First-principles data

Calculations on InGa5As6 (P-4m2, tetragonal) with HSE06 yield a calculated largest energy gap near the Fermi level of 1.028 eV and a calculated gap between the highest occupied and lowest unoccupied levels of 1.028 eV.

With HSE06, we obtain for BeHgGeSe4 (I-4, tetragonal) a calculated largest energy gap near the Fermi level of 1.721 eV and a calculated gap between the highest occupied and lowest unoccupied levels of 1.721 eV.

With HSE06, we obtain for Tl4Br3At (Cmmm, orthorhombic) a calculated largest energy gap near the Fermi level of 2.510 eV and a calculated gap between the highest occupied and lowest unoccupied levels of 2.510 eV.

Calculations on a neutral Y antisite on the vanadium site (Y_V) in scheelite-type yttrium orthovanadate (I41/a, tetragonal) (24-atom cell) with HSE06 (remark: doubtful) yield a calculated largest energy gap near the Fermi level of 1.718 eV. When undoped YVO4 (I41/amd) is measured, the optical gap is 4.0 eV (approximate absorption edge).

Calculations on a substitutional Sr impurity at the Ba site (Sr_Ba) (10-fold site) in BaHBr2 (P2/m, monoclinic) (1 in 8) with vdW-DF3-opt1 (remark: doubtful: the cell isn't fully relaxed) yield a calculated largest energy gap near the Fermi level of 4.475 eV and a calculated gap between the highest occupied and lowest unoccupied levels of 4.475 eV.

Calculations on yttrium disulfide (C2/m, monoclinic) with N12-SX yield a calculated largest energy gap near the Fermi level of 3.006 eV and a calculated gap between the highest occupied and lowest unoccupied levels of 3.006 eV.

Calculations on a substitutional Sn impurity at the Te site (Sn_Te) in zincblende magnesium telluride (1 in 27) with r2SCAN+D3(BJ)-ATM yield a calculated largest energy gap near the Fermi level of 1.557 eV and a calculated gap between the highest occupied and lowest unoccupied levels of 0.000 eV. Measurements on undoped MgTe (zincblende, F-43m) find a band gap of 3.4 eV (direct, low temperature).

Calculations on a substitutional Hg impurity at the In site (Hg_In) (site 2 of 2) in CaIn2TiO6 (R3, rhombohedral) (1 in 14) with r2SCAN+D3(BJ)-ATM (remark: doubtful: the cell's symmetry or starting geometry may have kept it from a lower structure) yield a calculated largest energy gap near the Fermi level of 2.834 eV and a calculated gap between the highest occupied and lowest unoccupied levels of 0.000 eV.

Calculations on a neutral native Mg interstitial (Mg_i) in MgGeNb2O8 (Cm, monoclinic) (36-atom cell) with LDA yield a calculated largest energy gap near the Fermi level of 3.213 eV and a calculated gap between the highest occupied and lowest unoccupied levels of 0.000 eV.

With HSE06, we obtain for wurtzite zinc sulfide (P63mc, hexagonal) a calculated largest energy gap near the Fermi level of 3.451 eV and a calculated gap between the highest occupied and lowest unoccupied levels of 3.451 eV. When ZnS (P63mc) is measured, the band gap is 3.91 eV (2H, 2 K, gap at Gamma).

Calculations on a substitutional Te impurity at the Cl site (Te_Cl) (18-fold site) in Ba7F12Cl2 (P-6, hexagonal) (1 in 4) with evGW0@r2SCAN yield a calculated largest energy gap near the Fermi level of 3.918 eV and a calculated gap between the highest occupied and lowest unoccupied levels of 2.962 eV.

With HSE06, we obtain for a substitutional Cu impurity at the Zn site (Cu_Zn) (site 1 of 2) in ordered Hg0.25Zn0.75S (Pmn21, orthorhombic) (1 in 12) a calculated largest energy gap near the Fermi level of 1.318 eV, a calculated gap between the highest occupied and lowest unoccupied levels of 0.763 eV, a net magnetic moment of the simulation cell (spin only) of 1 μ_B and a largest single-site spin moment (m_max) of 0.494 μ_B.

With r2SCAN+rVV10, we obtain for a neutral native O interstitial (O_i) in copper molybdate (Cmcm, orthorhombic) (36-atom cell) a calculated largest energy gap near the Fermi level of 1.166 eV and a calculated gap between the highest occupied and lowest unoccupied levels of 0.610 eV.

With DSH, we obtain for Si substituting for P (next to 1 Al and 3 In) in InAl3P2As2 (R3m) (1 in 8) (remark: doubtful) a calculated largest energy gap near the Fermi level of 1.102 eV, a net magnetic moment of the simulation cell (spin only) of 0.000 μ_B and a largest single-site spin moment (m_max) of 0.000 μ_B.

With r²SCAN, we obtain for a neutral Sb-on-Au antisite in Cs2AuSb (Cmcm) (32-atom cell) a calculated largest energy gap near the Fermi level of 0.810 eV and a calculated gap between the highest occupied and lowest unoccupied levels of 0.810 eV.

With r2SCAN+rVV10, we obtain for Cl substituting for F (next to 1 Mg and 2 Mn) in MgMnF4 (P21/c) (1 in 24) a calculated largest energy gap near the Fermi level of 3.579 eV and a calculated gap between the highest occupied and lowest unoccupied levels of 3.579 eV.

With r2SCAN+D3(BJ), we obtain for a neutral Rb-on-K antisite in Rb3KAu2Sb2 (Pm) (32-atom cell) a calculated largest energy gap near the Fermi level of 1.314 eV and a calculated gap between the highest occupied and lowest unoccupied levels of 1.314 eV.

Calculations on a neutral vacant Se site (Vac_Se) (site 2 of 2) in La5AlSe8 (I-4, tetragonal) (28-atom cell) with HSE06 yield a calculated largest energy gap near the Fermi level of 0.559 eV and a calculated gap between the highest occupied and lowest unoccupied levels of 0.152 eV.

With rVV10, we obtain for a substitutional Br impurity at the Se site (Br_Se) in ordered Sb2SSe0.5Te1.5 (P1, triclinic) (1 in 4) a calculated largest energy gap near the Fermi level of 0.437 eV and a calculated gap between the highest occupied and lowest unoccupied levels of 0.000 eV.

With HISS, we obtain for a neutral vacant O site (Va_O) (site 2 of 3) in trivanadium heptoxide (Pmmn, orthorhombic) (40-atom cell) (remark: doubtful) a calculated largest energy gap near the Fermi level of 1.542 eV, a net magnetic moment of the simulation cell (spin only) of 6 μ_B and a largest single-site spin moment (m_max) of 0.865 μ_B.

With DD-r2SCANH, we obtain for a substitutional Te impurity at the S site (Te_S) (site 2 of 2) in ZrSSe (Pmn21, orthorhombic) (25% Te) a calculated largest energy gap near the Fermi level of 0.505 eV and a calculated gap between the highest occupied and lowest unoccupied levels of 0.505 eV. In the lab, ZrSSe (P-3m1) shows a band gap of 1.46 eV (single crystal, n-type, approximate).

Calculations on a neutral vacant O site (Vac_O) in anti-K2NiF4-type K4OBr2 (35-atom cell) with HSE06 yield a calculated largest energy gap near the Fermi level of 1.575 eV.

With mTASK, we obtain for a substitutional Ga impurity at the Al site (Ga_Al) in CdAlSbSe (R3m, rhombohedral) (25% Ga) a calculated largest energy gap near the Fermi level of 1.686 eV and a calculated gap between the highest occupied and lowest unoccupied levels of 1.686 eV.

Calculations on a substitutional Tl impurity at the Cd site (Tl_Cd) in ordered Mg0.75Cd0.25S (P-43m, cubic) (1 in 8) with HSE06 yield a calculated largest energy gap near the Fermi level of 1.899 eV, a calculated gap between the highest occupied and lowest unoccupied levels of 0.712 eV, a net magnetic moment of the simulation cell (spin only) of 1 μ_B and a largest single-site spin moment (m_max) of 0.240 μ_B.

With GW (G0W0@PBEsol), we obtain for ordered Sr0.5Ca0.5TiO3 (I-42m, tetragonal) a calculated largest energy gap near the Fermi level of 3.866 eV and a calculated gap between the highest occupied and lowest unoccupied levels of 3.866 eV.

With HSE06, we obtain for a substitutional Bi impurity at the Te site (Bi_Te) (site 3 of 5) in Ga7Te10 (R32, rhombohedral) (1 in 20) a calculated largest energy gap near the Fermi level of 1.639 eV and a calculated gap between the highest occupied and lowest unoccupied levels of 0.000 eV.

Calculations on chalcopyrite cadmium silicon arsenide (I-42d, tetragonal) with GGA-PBEsol yield a calculated largest energy gap near the Fermi level of 0.597 eV and a calculated gap between the highest occupied and lowest unoccupied levels of 0.597 eV. In the lab, it shows a band gap of 1.55 eV.

With HSE06, we obtain for In5GaP6 (C222, orthorhombic) a calculated largest energy gap near the Fermi level of 1.522 eV and a calculated gap between the highest occupied and lowest unoccupied levels of 1.522 eV.

Calculations on a neutral Sn antisite on the S site (Sn_S) (next to 3 Sn) in a sheet of HfSn2S3Se3 (27-atom cell) with HISS yield a calculated largest energy gap near the Fermi level of 0.952 eV and a calculated gap between the highest occupied and lowest unoccupied levels of 0.952 eV.

Calculations on a substitutional As impurity at the Te site (As_Te) in beryllium telluride (R-3m, rhombohedral) (1 in 26) with PBEsol+D3(BJ) yield a calculated largest energy gap near the Fermi level of 2.441 eV and a calculated gap between the highest occupied and lowest unoccupied levels of 0.000 eV. Measurements on undoped BeTe (F-43m) find a band gap of 2.8 eV.

With SCAN+rVV10, we obtain for silver tetracyanoborate (P-43m, cubic) a calculated largest energy gap near the Fermi level of 4.581 eV and a calculated gap between the highest occupied and lowest unoccupied levels of 4.581 eV.

With DD-r2SCANH, we obtain for a substitutional In impurity at the Hf site (In_Hf) in HfV2MoO10 (Pmn21, orthorhombic) (1 in 4) (remark: doubtful) a calculated largest energy gap near the Fermi level of 2.826 eV.